{"formula": "RaI4", "sg": "P-1", "case": "(100) surface, 5.8 Å film", "xc": "HSE06", "computed lowest direct bandgap [eV]": 2.855}
{"formula": "V2O5", "sg": "C2/m", "case": "sheet, 1 layer", "xc": "HSE06+D3", "computed lowest direct bandgap [eV]": 3.784, "measured": "bulk V2O5 (Pmmn): smallest direct gap = 2.3 eV (powder, diffuse reflectance)"}